Formula	Space group	Case	Theory	Magnetic moment per atom [μB/atom]	measured
Heusler MnCo$_{2}$Sn	-	ε = +3% along [110], all other strain components zero	DFT (PBEsol)	1.26	unstrained MnCo2Sn (Fm-3m): saturation moment per atom 1.27 μB (saturation magnetisation)
Cs$_{2}$MoOF$_{5}$	I4mm, No. 107	-	mBJ	0.11	-